Simulation summary

r2SCAN+D3(BJ) gives CdI2-type tin diselenide ((0001) biaxial strain, ε = +3%) an average volume per atom of 27.1 Å³/atom. Experimentally, unstrained SnSe2 (P-3m1) has a volume of 25.74 Å³/atom (diffraction).